We ran DFT (r2SCAN) on Nb2V2CN3 [P3m1] and found that its lattice parameter a is 2.906 Å and its c lattice constant is 10.64 Å.
We ran hybrid DFT (HSE06) on V_Al⁰ (next to 6 Al and 6 Cu) in PtCu3Al3 [R3m] (28-atom cell) and found that its D(E) averaged from about 0.4 eV below to about 0.4 eV above EF is 0.289 states/eV per atom.
We ran DFT-LDA on a (100)-oriented Ti2RhSi2 surface [C2/m] (8.6 Å film) and found that its calculated band gap Eg is 0.00 eV.
Experimentally, bulk GdCrO3 (Pnma) has a band gap of 3.21 eV (powder, UV-Vis diffuse reflectance). We ran DFT (r2SCAN) on the (100) surface of GdCrO3 [Pnma] (11.0 Å film) (remark: not the ground state) and found that its calculated band gap Eg is 1.37 eV.
We ran DFT (r2SCAN) on a substitutional vanadium impurity at the Nb site (site 1 of 3) in Nb10Ga6C [P-31m] (1 in 30) and found that its D(E) averaged from about 0.4 eV below to about 0.4 eV above EF is 0.533 states/eV per atom.
When In2Al2As3Sb [Cm] is calculated with r2SCAN+SOC, the average volume per atom is 26.9 Å³/atom.
We ran DFT (r2SCAN) on Se_O in a sheet of Ge2O3 (1 in 18) (remark: doubtful) and found that its CBM depth below vacuum is 2.46 eV.
We ran hybrid DFT (HSE06) on the (001) surface of Ti3Rh2Pt2 [C2/m] (18.8 Å film) (remark: doubtful: it includes the strain energy of another functional's geometry) and found that its surface formation energy is 2.07 J/m².
When the (010) surface of LiMnF4 [P21/c] (11.6 Å film) is calculated with HISS, the valence band maximum below the vacuum level is 10.12 eV.
We ran MGGAC on a neutral H interstitial in SrNiTeO6 [P312] (27-atom cell) and found that its total spin moment ms of the cell is 0.979 μ_B and its maximum site-projected spin moment is 0.907 μ_B.
When Ba2In2O5 [C2/m] is calculated with hybrid DFT (HSE06), the mean separation ⟨d⟩ between indium and its 5 closest neighbors is 2.140 Å.
We ran DFT (r2SCAN) on Pt3AuSb8 [R-3] and found that its lattice parameter a is 9.272 Å and its c lattice constant is 11.38 Å.
We ran MACE-MPA-0 (machine-learned potential) on LaCoGe2Si [Fmm2] and found that its average volume per atom is 18.2 Å³/atom.
We ran DFT (r2SCAN) on P_Se (site 3 of 6) in Hf2Se3 [Cc] (1 in 24) and found that its lattice parameter a is 11.17 Å, its cell length b is 6.455 Å, its c lattice constant is 13.06 Å, its avg. dopant–NN distance (4 neighbors) is 2.526 Å and its volumetric strain based on volume per atom is 0.029 %.
We ran hybrid DFT (HSE06) on Pd4Sn [Fdd2] (remark: doubtful: it includes the strain energy of another functional's geometry) and found that its formation energy per atom is -0.52 eV/atom.
When Fe_Ni in CuAl2-type Ta2Ni [I4/mcm] (1 in 8) is calculated with MS0 (remark: doubtful: it includes the strain energy of another functional's geometry), the substitution energy E_sub is 0.42 eV.
We ran PBEsol+U+SOC on scheelite EuVO4 and found that its maximum site-projected spin moment is 5.870 μ_B and its max. abs. orbital moment on a single atom is 1.602 μ_B.
We ran PET-OMAD-S (machine-learned potential) on B8P2As2BiSb3 [Pm] and found that its isotropic shear modulus μ (Hill approximation) is 79.14 GPa, its polycrystalline Young's modulus (Hill) is 194.0 GPa, its maximum zone-centre vibrational frequency of the computational cell is 762.2 1/cm, its ΔH_mix relative to B4PAsSb2 (R3m) and B4PAsBi2 (R3m) is 0.445 meV atom⁻¹, its Poisson's ratio νH in the Hill approximation is 0.226 and its speed of sound (longitudinal, polycrystalline) is 6.157 km s⁻¹.
When Ru_Pt (site 2 of 4) in TiPt4Ni3Si8 [Pm] (1 in 8) is calculated with DFT (r2SCAN), the D(E) averaged from about 0.4 eV below to about 0.4 eV above EF is 0.373 states/eV per atom.
We ran DFT (PBEsol) on AcScTeO6 [P312] and found that its elastic stiffness c13 is 85.15 GPa, its elastic stiffness c33 is 151.7 GPa, its elastic stiffness c44 is 57.43 GPa, its Poisson's ratio νH in the Hill approximation is 0.320, its speed of sound (longitudinal, polycrystalline) is 5.559 km s⁻¹ and its aggregate shear-wave velocity VS is 2.859 km s⁻¹.
When Sc4InBiN2 [Amm2] is calculated with hybrid DFT (HSE06), the calculated band gap Eg is 0.00 eV.
When a (001)-oriented Co2Ni8Zn surface [C2/m] (10.6 Å film) is calculated with DFT (PBEsol), the workfunction is 4.66 eV.
We ran optB88-vdW on Ru_V in tetragonal VIr (1 in 16) and found that its D(E) averaged from about 0.4 eV below to about 0.4 eV above EF is 1.022 states/eV per atom.
We ran DFT-LDA on a substitutional vanadium impurity at the Co site in MnCo2Sn [Fm-3m] (1 in 16) (remark: doubtful) and found that its D(E) averaged from about 0.4 eV below to about 0.4 eV above EF is 0.607 states/eV per atom, its spin polarization near the Fermi level is 19.29 %, its total spin moment ms of the cell is 36.16 μ_B and its maximum site-projected spin moment is 3.073 μ_B.